First-principles data

At the r2SCAN level, Li3AlGeO5 in C2/c shows an E_f of -2.41 eV atom⁻¹.

At the r2SCAN level, SbP in R3m shows an E_f of 0.10 eV atom⁻¹.

According to r²SCAN+rVV10, LiSr2CoH6 in Fm-3m (spin-paired calculation) has an E_f of -0.49 eV atom⁻¹.

According to r2SCAN, Li5MgAlSn in R3m (no spin) has an E_f of -0.24 eV atom⁻¹.

At the r2SCAN level, CrB-type YSi shows an E_f of -0.90 eV atom⁻¹. Experimentally, YSi (Cmcm) has a formation enthalpy of -135 kJ/mol (298 K).

At the r2SCAN level, TiMo2Sn in P42/mmc shows an E_f of -0.15 eV atom⁻¹.

According to r²SCAN+D4, ordered W0.5Mo0.5Se2 in Pmm2 has an E_f of -0.67 eV atom⁻¹.

According to PBEsol, HfZnPN in R-3m has an E_f of -0.97 eV atom⁻¹.

According to HSE06, LaO3H3 in C2/m has an E_f of -1.91 eV atom⁻¹. In the lab, LaO3H3 (P63/m) shows a formation enthalpy of -1410 kJ/mol (298.15 K).

At the r2SCAN level, HfRe2O9 in P-4m2 shows an E_f of -2.16 eV atom⁻¹.

According to r2SCAN, MgPt7 in Fm-3m has an E_f of -0.35 eV atom⁻¹. When it is measured, the formation enthalpy is -211.2 kJ/mol (powder, 298 K, solution calorimetry in liquid tin).

According to PBEsol, TiPt5Si in P4/mmm has an E_f of -0.87 eV atom⁻¹.

At the r²SCAN+rVV10 level, NaCl-type LaBi shows an E_f of -1.30 eV atom⁻¹. Experiment gives it a formation enthalpy of -53 kcal/mol, or -1.15 eV/atom (NaCl type).

At the r²SCAN+rVV10 level, TeO2 in Pnma shows an E_f of -1.05 eV atom⁻¹. Measurements on TeO2 (P41212) find a formation enthalpy of -321.96 kJ/mol, or -1.1123 eV/atom (298 K).

At the r2SCAN level, CuPSe3 in P-31m shows an E_f of -0.04 eV atom⁻¹.

According to PBEsol, ScZr in P4/mmm has an E_f of 0.02 eV atom⁻¹.

At the r²SCAN+rVV10 level, Hg2P2O7·2H2O in P-1 shows an E_f of -1.51 eV atom⁻¹.

At the r2SCAN level, Zr2PN in P6_3/mmc shows an E_f of -1.66 eV atom⁻¹.

According to r2SCAN, Rb2WS4 in Pnma has an E_f of -1.18 eV atom⁻¹.

At the r2SCAN level, Y2ON in R-3m shows an E_f of -2.59 eV atom⁻¹.

At the r²SCAN+rVV10 level, Rb2NaAs in P6_3/mmc shows an E_f of -0.48 eV atom⁻¹.

At the r2SCAN level, BaRh2GeAs in I4mm shows an E_f of -0.89 eV atom⁻¹.

According to r²SCAN+rVV10, BaPtH4 in C2/c has an E_f of -0.65 eV atom⁻¹.

According to r²SCAN+rVV10, TaTeSe in P3m1 has an E_f of -0.63 eV atom⁻¹.

At the r2SCAN level, Ba2YTaO6 in Fm-3m shows an E_f of -3.48 eV atom⁻¹.

At the r²SCAN+rVV10 level, Ti5AlC3H in P3m1 shows an E_f of -0.85 eV atom⁻¹.

At the r²SCAN+D4 level, C3HSe in P-1 shows an E_f of 0.26 eV atom⁻¹.

According to r2SCAN, I2O5 in C2 has an E_f of -0.18 eV atom⁻¹. In the lab, I2O5 (P21/c) shows a formation enthalpy of -158.1 kJ/mol.

At the HSE06+D3 level, LiMgGa3As4 in P6_3mc shows an E_f of -0.50 eV atom⁻¹.

At the rev-vdW-DF2 level, BaSbF in Imm2 shows an E_f of -2.34 eV atom⁻¹.

At the r2SCAN level, PaPt5 in F-43m shows an E_f of -0.81 eV atom⁻¹.

At the r2SCAN level, MgNi2Be2 in I4/mmm shows an E_f of -0.01 eV atom⁻¹.